Calculated properties

lead zirconate titanate 50/50 (Pb$_2$ZrTiO$_6$) (P4mm), +1% uniaxial strain along [110] / PBE (remark: doubtful) / smallest first-neighbour distance of zirconium 1.962 Å
NiAgRu$_6$ (P$\bar{6}$m2) / MACE-MPA-0 (machine-learned potential) / formation energy per atom 0.34 eV per atom
B2 CdAu / LDA / mean density of states in a window of roughly ±0.2 eV centred on E$_F$ 0.232 states/eV per atom / ⟨v$_F$⟩ 15.58 10⁵ m/s
Tl$_2$Ni$_3$CrSe$_4$ (P$\bar{4}$m2) / SevenNet-0 (machine-learned potential) (remark: doubtful: it relaxed to a cell whose proportions differ from the given one's by over 8%) / V/N 20.5 Å³ per atom
CdCl2 (R-3m) / PW91 / computed electronic band gap 3.41 eV; vs experiment: band gap 6.4 eV (single crystal, near-normal-incidence reflectance)
AlTi$_2$Ga$_3$O$_9$ (P$\bar{3}$m1) / PBE / density ρ 4.293 g/cm3 / ⟨d$_{NN}$⟩ 1.937 Å / lattice constant a 5.487 Å / length of lattice vector c 7.060 Å / avg. NN distance at the Ga site (12 neighbors) 2.739 Å
fcc elemental silver / r²SCAN / bulk modulus B 104 GPa; vs experiment: bulk modulus 104 GPa (300 K)
Ti$_3$NbSi$_4$ (Pmmm) / PBEsol / density ρ 4.990 g/cm3 / ⟨d$_{NN}$⟩ 2.590 Å / lattice constant a 3.555 Å / b-axis length 4.308 Å / length of lattice vector c 7.581 Å / avg. NN distance at the Nb site (12 neighbors) 2.765 Å